DFT results

Compound  Symmetry  System  Method  Remark  Result  experimental value
H|Si4|H at +1.5% strain with 12×10¹² holes per cm²  -  -  Quantum ESPRESSO (PBE, charged gate)  -  Stark shift ΔE_g -29 meV; applied gate bias -1.22 V; capacitance-equivalent oxide thickness 1.75 nm  -
Tm₅Pd₂Tl  P4/mmm  -  r2SCAN  -  density ρ 10.80 g/cc; E_compound − E_competing phases 75 meV atom⁻¹; DOS(E_F) 0.54 per eV per atom  -
LaTi₂Rh₂  P4/nmm  -  r2SCAN  -  magnetic moment per atom 0.0 μB/atom  -
Pd₄PbGeAs₂  Imm2  (112) surface  r2SCAN+rVV10  -  surface energy per unit area 1.1 J/m2  -
MoC/2.8 nm HfO₂/0.7 nm SiO₂ gate stack (cap plane: 1 Al, O-plane vacancies: 3, contact-plane vacancies: 4)  -  -  drift-diffusion with the PBEsol/HSE06 barrier  -  Vth 0.745 V; channel charge density 0.0682 10¹²/cm²  -
Li₄OsO₆  C2/m  -  r2SCAN+rVV10  -  density ρ 5.15 g/cc; E_compound − E_competing phases 20 meV atom⁻¹; cohesive energy per atom 4.65 eV/atom  -
tin in the (001) face of silicon with the fluorine chemical potential set to Δμ = −0.23 eV  -  -  r2SCAN  -  surface-clearing potential -0.673 eV; avg. surface stress 0.299 N/m; distance to the nearest phase transition 0.062 eV; ΔE_seg -0.0849 eV  -
Be(OH)₂ (beryllium hydroxide)  P4̄m2  (110) surface  r2SCAN+rVV10  perhaps lowered by a distortion  surface energy per unit area 0.5 J/m2  -
Nb₄B₈H  Cm  without spin polarization  r2SCAN  -  formation energy -0.5 eV/atom  -
threefold vacancy beside Ti and Sr in HfO2 at Δμ(O) = −3 eV  -  -  HSE06  -  thermal depth of the first trapped electron 2.21 eV; U (correlation energy) 1.15 eV; binding energy 2.80 eV  -
TlPb2Cl7  P21/m  -  G₀W₀@r2SCAN  -  theoretical E_g^G₀W₀ 3.95 eV  -
Pt₃Ga on Pt(111) at 110 °C and −2% strain  -  -  VASP (RPBE)  -  d-band centre position E_d -2.03 eV; lowest swap energy with the first subsurface layer -0.30 eV; ν(M–CO) of atop CO 505 cm⁻¹; desorption temperature 411 K; CO* coverage 0.50 ML  -
RhAuAl2  Fm-3m  -  r2SCAN  -  formation energy -0.6 eV/atom  -
Rh₂(trans-O₂C–CH=CH–CO₂)₂(tetrazine)  -  -  r2SCAN-D4  -  binding energy of CF₄ 23.7 kJ mol⁻¹; density ρ 1.13 g/cc; largest included sphere diameter 6.94 Å; pore limiting diameter 5.3 Å  -
K₂CdI₂F₂  I4/mmm  -  r2SCAN  -  electron band mass 0.46 m_e  -
Sr₂TiGeO₆  Fm3̄m  -  PBEsol  -  density ρ 5.73 g/cc  -
Ge, doped with 10^20.03 cm⁻³ Al, grown at 850 °C  -  -  VASP (PBEsol)  an upper limit  log10(compensating charge concentration [cm^-3]) 12  -
Be₂TeSe  P4̄m2  -  vdW-DF-cx  -  cell volume per atom 20 Å^3/atom  -
Zn₂P₂SeS₅  P2₁/m  -  HSE06+D3  -  theoretical energy band gap 3.0 eV  -
selenium in −1%-strained Al₂₄Ga₁₆In₈N₄₈  -  -  HSE (32% exact exchange)  -  energy above the composition-weighted average of the unstrained binaries 94 meV per cation  -
GaAs: GaAs with 1 Te added and 3 As removed, in charge state −1, structure ff48ef  -  -  r2SCAN  -  energy difference ΔE with respect to the starting configuration -1.96 eV  -
La2SbCl2  P-3m1  -  vdW-DF3-opt2  -  cell volume per atom 30 Å^3/atom  -
Ruddlesden-Popper SrLa2Al2O7  I4/mmm  -  r2SCAN  -  magnetic moment per atom 0.0 μB/atom  -
4H-SiC, doped with 10^17.5 cm⁻³ Al, grown at 1200 °C with anion share 1  -  -  Ours   (r2SCAN)  an upper limit  log10(compensating charge concentration [cm^-3]) 12  -
CaGaSi  I4₁md  (112) surface  r2SCAN  -  surface energy per unit area 0.8 J/m2  -
CaIr₂B₂  Fddd  (111) surface  PET-MAD, on structures that it relaxed and DFT didn't  on (111), nearest to B  MLIP activation barrier E_a for N₂ dissociation from the gas phase at MLIP-optimized geometries 1.37 eV; dissociation barrier of adsorbed N₂ (MLIP, on MLIP-relaxed structures) 1.92 eV; transition-state energy E_TS for dissociative adsorption of N₂ (ML force field for both relaxation and energies) 1.37 eV; N₂ dissociation final-state energy E_FS (adjacent fragments, ML potential energies and geometries) -0.87 eV  -
face-centered cubic rhodium metal  -  -  PBE  -  cell volume per atom 14 Å^3/atom  volume = 13.75 Å³/atom (diffraction)
Ba4O3Cl2  P-3m1  -  r2SCAN  -  formation energy -2.8 eV/atom  -
Pr₂Co₂Si₂I  P4̄m2  -  r2SCAN, with faces that a learned potential relaxed and DFT didn't  -  energy of formation of a 5 nm nanocrystal based on surface slabs optimised with an ML potential instead of DFT -0.710 eV/atom  -
CaNi₂Ge₂  I4/mmm  (001) surface, without spin polarization  r2SCAN  -  surface energy per unit area 1.2 J/m2  -
LiGaSi  F-43m  (110) surface  r2SCAN+rVV10  -  surface energy per unit area 0.9 J/m2  -
pyrochlore Sm₂Hf₂O₇  -  -  r2SCAN  -  cell volume per atom 13 Å^3/atom  -